* LuCd₄O(BO₃)₃ in Cm: vdW-DF2 atomic volume 12.7 Å³/atom [experiment: volume 11.77 Å³/atom (293 K, diffraction)]
* Na₂Ti₂Sb₂O in I4/mmm: optB86b-vdW formation energy from the elements -1.15 eV atom⁻¹
* 6H-B Ba₃NiSb₂O₉: revPBE+D3 a 5.821 angstrom, c-axis lattice parameter 14.418 angstrom [experiment: a = 5.837, c = 14.392 Å (hexagonal elpasolite, X-ray diffraction)]
* 2H-SnS₂: r²SCAN atomic volume 24.4 Å³/atom
* Ce3Ga3Ge2O10S3 in P-62c: optB86b-vdW atomic volume 15.6 Å³/atom
* alpha-NaVO3 in C2/c: HSE atomic volume 14.3 Å³/atom [experiment: NaVO3 (Cc): volume 13.74 Å³/atom (diffraction)]
* CePt2 in Fd-3m: vdW-DF3-opt2 spin magnetic moment of Ce 0.68 μB
* m-GaTe: GGA-PBE (remark: without LO-TO splitting) highest-frequency Γ mode without LO–TO splitting 269 1/cm [experiment: highest zone-centre phonon 283 cm⁻¹ (monoclinic layered, single crystal, 300 K, micro-Raman)]
* YbAgGe in P6̄2m: HSEsol formation energy from the elements -0.45 eV atom⁻¹
* LiH in Fm-3m: r2SCAN+D3 longitudinal acoustic velocity (v_L) 11.0 km s⁻¹, transverse sound velocity 7.54 km s⁻¹, Θ_D 1236 K [experiment: longitudinal speed of sound 10.67 km/s (polycrystal, 298 K, 6Li isotope, ultrasound), transverse speed of sound 6.75 km/s (polycrystal, 298 K, 7Li isotope, ultrasound), Debye temperature 953 K (0 to 300 K, calorimetric, 7LiH, average over temperature range)]
* alpha-VIr in Cmmm: GGA-PBEsol magnetic moment per atom 0.00 μ_B/atom
* inyoite (CaB₃O₃(OH)₅·4H₂O): BLYP polycrystalline shear modulus G 14.3 GPa, E (polycrystalline average) 35.1 GPa, isotropic Poisson's ratio 0.227, second-order elastic constant C11 51.0 GPa, second-order elastic constant C12 10.5 GPa, second-order elastic constant C13 12.1 GPa
* tetragonal PbTiO₃ in P4mm: r2SCANh computed minimum direct band gap 4.00 eV
* Ba₂YGaTe₅ in Cmc2₁: HSE06, corrected for spin-orbit coupling computed energy band gap 0.88 eV [experiment: band gap 1.08 eV (powder, diffuse reflectance)]
* zircon-type ScPO₄ in I4₁/amd: optB88-vdW atomic volume 10.6 Å³/atom [experiment: volume 10.43 Å³/atom (diffraction)]
* NbCo₃ in P6₃mc: LAK a 4.860 angstrom, c-axis lattice parameter 15.871 angstrom
* BeAlSiO₄(OH) in P2₁/c, structure from r2SCAN with the rVV10 vdW correction: r²SCAN high-frequency dielectric constant 2.74
* KB3O5 in P21/c: optB88-vdW formation energy from the elements -2.60 eV atom⁻¹ [experiment: K2B6O10 (phase not stated): formation enthalpy -1107.4 kcal/mol, or -2.6679 eV/atom (polycrystal, 298 K, solution calorimetry)]
* Heusler Ni₂HfAl in Fm3̄m: r2SCAN0 a 6.021 angstrom [experiment: a = 6.08 Å]
* Sc₅Sn₃ in P6₃/mcm: r²SCAN magnetic moment per atom 0.04 μ_B/atom
* CoCr₂O₄ spinel: revPBE+D3 (remark: D3 may have made this false) magnetic moment per atom 0.00 μ_B/atom [experiment: saturation moment per atom 0.0257 μB (spinel, 0 K)]
* NaV₂O₅ in Pmmn: r2SCAN+rVV10 spin magnetic moment of V 0.35 μB
* K2Ca(CO3)2 in R-3m: GGA-PBEsol second-order elastic constant C33 50.6 GPa, second-order elastic constant C44 13.5 GPa, second-order elastic constant C66 41.1 GPa
* YCu₂ in Imma: HSE a 4.464 angstrom, unit cell dimension b 6.820 angstrom, c-axis lattice parameter 7.170 angstrom [experiment: a = 4.308, b = 6.891, c = 7.303 Å (diffraction, on the paper's own axes)]